Simulation summary

Q: What does DFT (PBEsol) give for rhombohedral MgRuP2 in No. 160?
A: The atomic volume is 20.2 Å³ per atom.

Task: estimate the DFT (PBEsol) result for orthorhombic Ba2LaAg3O7 in No. 47.
Answer: atomic volume 15.4 Å³ per atom

Task: estimate the PET-OMat-S (machine-learned potential) result for GeSi2O6 in C2 (+2% uniaxial strain along [100]).
Answer: atomic volume 13.8 Å³ per atom

Q: What does PET-MAD-S 1.6+D3(BJ) (machine-learned potential) give for cubic Ge5SiN8 in No. 216?
A: The atomic volume is 9.5 Å³ per atom.

Q: What does DFT-LDA give for Hg3S2Se in P3m1 (at 6 GPa)?
A: The atomic volume is 23.8 Å³ per atom.

Q: What does DFT (PBE) give for tetragonal Ga2Al2PSb3 in No. 115?
A: The atomic volume is 27.8 Å³ per atom.

Task: estimate the DFT (r2SCAN) result for clinoenstatite (magnesium metasilicate) (biaxial ε_∥ = +1.6%, (010) plane).
Answer: atomic volume 10.6 Å³ per atom
Experimentally, unstrained MgSiO3 (P21/c) has a volume of 10.41 Å³/atom (diffraction).

Task: estimate the DFT (PBEsol) result for tetragonal Ba2TiVO6 in No. 123 (uniaxial strain ∥ [001]: +3%).
Answer: atomic volume 12.4 Å³ per atom

Q: What does PBE+D3(BJ) give for orthorhombic AlB5N6 in No. 38 (pressure: 3 GPa)?
A: The atomic volume is 9.1 Å³ per atom.

Task: estimate the r2SCAN+D3(BJ) result for tetragonal KLiTe in No. 129 (biaxial ε_∥ = +3%, (001) plane).
Answer: atomic volume 30.2 Å³ per atom
When unstrained KLiTe (P4/nmm) is measured, the volume is 30.12 Å³/atom (diffraction).

Task: estimate the DFT (PBE) result for tetragonal K2Ag2SeTe in No. 99 (uniaxial strain ∥ [001]: +1.6%).
Answer: atomic volume 29.6 Å³ per atom

Task: estimate the GFN1-xTB (tight binding) result for tetragonal SnGe3 in No. 115 (uniaxial strain ∥ [110]: +1%).
Answer: atomic volume 26.1 Å³ per atom

Task: estimate the DFT (r2SCAN) result for rhombohedral MgPbO3 in No. 148 (pressure: 5 GPa).
Answer: atomic volume 11.8 Å³ per atom

Q: What does DFT (PBE) give for cubic silicon dioxide (SiO2) in No. 227 (uniaxial strain ∥ [111]: -2.4%)?
A: The atomic volume is 17.1 Å³ per atom.
Experimentally, unstrained SiO2 (Fd-3m) has a volume of 15.04 Å³/atom (diffraction).

Task: estimate the DFT (PBEsol) result for tetragonal FeGa2Te4 in No. 111.
Answer: atomic volume 29.1 Å³ per atom

Task: estimate the MACE-MPA-0 (machine-learned potential) result for B2 MgAg in No. 221 (pressure: 8 GPa).
Answer: atomic volume 16.6 Å³ per atom
Experiment gives MgAg (Pm-3m) at ambient pressure a volume of 18.00 Å³/atom (diffraction).